Calculations on Mg2 Y1 Zn3 (P4/mmm, No. 123) with HSE06 yield an average volume per atom of 19.6 Å³ per atom.
With PET-MAD-S 1.6 (machine-learned potential), we obtain for Cd4 Sr1 (I4/mmm, No. 139) (remark: doubtful: it relaxed to a cell whose proportions differ from the given one's by over 8%) an average volume per atom of 26.8 Å³ per atom.
Calculations on Cu3 Ga1 O6 Y2 (C2/m, No. 12) with PBEsol (remark: doubtful: it relaxed to a cell whose proportions differ from the given one's by over 8%) yield an average volume per atom of 13.6 Å³ per atom.
With TM, we obtain for Ca1 Ni3 Si6 Sr2 (C2/m, No. 12) an average volume per atom of 18.1 Å³ per atom.
Calculations on Ag3 Ga2 Sr1 (P6/mmm, No. 191) with PBEsol yield an average volume per atom of 20.2 Å³ per atom.
With rev-vdW-DF2, we obtain for Mo1 Si4 W1 (Cmmm, No. 65) an average volume per atom of 13.7 Å³ per atom.
With LDA, we obtain for As4 Si1 Sn1 Zn2 (I-4, No. 82) an average volume per atom of 22.4 Å³ per atom.
With HSE06, we obtain for ScO2 (P-1) (+3% uniaxial strain along [001]) an average volume per atom of 11.0 Å³ per atom.
With PET-OMAD-S (machine-learned potential), we obtain for Ba2 N4 Ti1 Zr1 (I-4, No. 82) an average volume per atom of 17.9 Å³ per atom.
Calculations on Ba2 Ga1 O6 Sb1 (Fm-3m, No. 225) with HSE06 yield an average volume per atom of 13.0 Å³ per atom.
Calculations on Ru1 Zn3 (P63/mmc, No. 194) with LDA yield an average volume per atom of 12.8 Å³ per atom. Measurements on Ru1 Zn3 (I4/mmm) find a volume of 13.80 Å³/atom (293 K, diffraction).
With AM05, we obtain for Ca1 Cu2 Pt3 (P6/mmm, No. 191) an average volume per atom of 16.6 Å³ per atom.